Within GGA-PBEsol, Hf3SiNb2N6 [P-3m1, trigonal] is found to have a volume per atom of 10.5 A^3/atom.
Within r²SCAN, VO2 (vanadium(IV) oxide) [I4_1/amd, tetragonal] is found to have a volume per atom of 10.8 A^3/atom. As measured, VO2 (P21/c) has a volume of 9.84 Å³/atom (diffraction).
Within MACE-MPA-0 (machine-learned potential), Ti2PbSrO6 [P4/mmm, tetragonal] ((001)-plane biaxial strain: -3%) is found to have a volume per atom of 12.0 A^3/atom.
Within LDA, TaBiCa2O6 [I4/m, tetragonal] (at 2.5 GPa) is found to have a volume per atom of 13.4 A^3/atom.
Cd3AsSb [Pm-3m, cubic] was studied in vdW-DF-C09, where its volume per atom equals 27.3 A^3/atom.
Within PET-OMat-S (machine-learned potential), Nb3CrS6 [P6_322, hexagonal] ((10-10)-plane biaxial strain: +1.5%) is found to have a volume per atom of 17.8 A^3/atom.
Within PBE+U, Rb2Mn2O3 [I213] is found to have a volume per atom of 24.0 A^3/atom.
NbBSi2 [R3m, rhombohedral] ((0001)-plane biaxial strain: -1.5%) was studied in PET-OMAD-S (machine-learned potential), where its volume per atom equals 13.3 A^3/atom.
Within GGA-PBE, cubic strontium magnesium molybdenum oxide is found to have a volume per atom of 12.6 A^3/atom. In experiments on Sr2MgMoO6 (P-1), the volume is 12.29 Å³/atom (diffraction).
AgCuAl2 [P4/mmm] was studied in MACE-MPA-0 (machine-learned potential), where its volume per atom equals 15.0 A^3/atom.
Within GFN1-xTB (tight binding), GeSi4C4Sn [P3m1, trigonal] ((10-10)-plane biaxial strain: -2%) is found to have a volume per atom of 13.2 A^3/atom.
NbTa2N3 [P-6, hexagonal] ((10-10)-plane biaxial strain: -1%) was studied in GGA-PBEsol, where its volume per atom equals 11.1 A^3/atom.
Within GGA-PBE, LaLuO3 (lanthanum lutetium oxide) [P3m1, trigonal] ((0001)-plane biaxial strain: +1%) is found to have a volume per atom of 15.0 A^3/atom.
Within PBE+D3(BJ), HfSeTe [P-6m2] is found to have a volume per atom of 26.4 A^3/atom.
Al4AgNi2Ir [P4/mmm, tetragonal] was studied in LDA, where its volume per atom equals 12.9 A^3/atom.
B2 MnNi [Pm-3m, cubic] was studied in r²SCAN, where its volume per atom equals 12.5 A^3/atom. As measured, MnNi (Pm-3m) has a volume of 13.23 Å³/atom (diffraction).